First-principles data

HISS run on Sr3LaFe4C4 [I4mm] finished: computed band gap = 0.00 eV
HSE06 hybrid DFT run on Cs3Br2I [P-3m1] finished: computed band gap = 4.86 eV
OFR2 run on Ti2VSi6 [C222] finished: computed band gap = 0.00 eV
GW (G₀W₀@PBE) run on In2O3 [Pbcn], +0.75% uniaxial strain along [010] finished: computed band gap = 1.83 eV [observed: unstrained In2O3 (Ia-3): band gap = 2.8 eV (indirect)]
r2SCAN meta-GGA run on Y2CuZnSb2O2 [P-4m2] finished: computed band gap = 0.00 eV
mBEEF run on CoPtH6 [R-3] finished: computed band gap = 0.00 eV
HSE12s run on ordered Zr2.5Ti0.5Sn [I4/mmm], +4.5% [001]/[110] shear strain finished: computed band gap = 0.00 eV
PBEsol+SOC run on Au7Ga [Fm-3m] finished: computed band gap = 0.00 eV
HISS+SOC run on BaAuAgGe2 [F222] finished: computed band gap = 0.00 eV
LDA+U run on AgCuF6 [P312] (remark: doubtful: a missing or small moment may come from starting with too little spin, or none) finished: computed band gap = 0.00 eV
HSE06 hybrid DFT run on Al5C3N [P63mc], uniaxial strain ε = -0.5% along [11-20] finished: computed band gap = 1.69 eV [observed: unstrained Al5C3N (alloy, P63/mmc): band gap = 2.2 eV]
HSE06 hybrid DFT run on KCoO2 [P4/nmm] (remark: not the ground state) finished: computed band gap = 2.84 eV
HISS+SOC run on W3TiN4 [Pm] finished: computed band gap = 0.00 eV
HSE06 hybrid DFT run on RbAuSeS2 [C2/c] finished: computed band gap = 2.47 eV
HSE06 hybrid DFT run on CsK3H4O4 [P1] finished: computed band gap = 5.39 eV
DD-RSH-CAM run on PF3 [Ama2], 0.5 GPa finished: computed band gap = 10.81 eV
evGW@r²SCAN run on Rb2MnF5Br [I4mm] finished: computed band gap = 6.61 eV
DFT (PBEsol) run on MgSn2BiAs [Cmc21] finished: computed band gap = 0.00 eV
DFT (PBEsol) run on ordered Si0.5Sn0.5 [Pmma] finished: computed band gap = 0.00 eV
TPSSh run on CdAlSbTe [R3m] finished: computed band gap = 1.69 eV
DFT (PBEsol) run on CaLa2SnO6 [R3], with the lattice vectors of PbLa2SnO6 finished: computed band gap = 3.16 eV
DFT (PBEsol) run on ScBiSbInO6 [R3] finished: computed band gap = 2.72 eV
DSH run on TiGeO4 [Cmmm], uniaxial strain ε = -0.75% along [001] finished: computed band gap = 3.77 eV
HSE06 hybrid DFT run on BaSi2 [P6/mmm], uniaxial strain ε = +0.5% along [11-20] finished: computed band gap = 0.00 eV [observed: unstrained BaSi2 (orthorhombic): band gap = 1.3 eV (polycrystal, resistivity vs temperature)]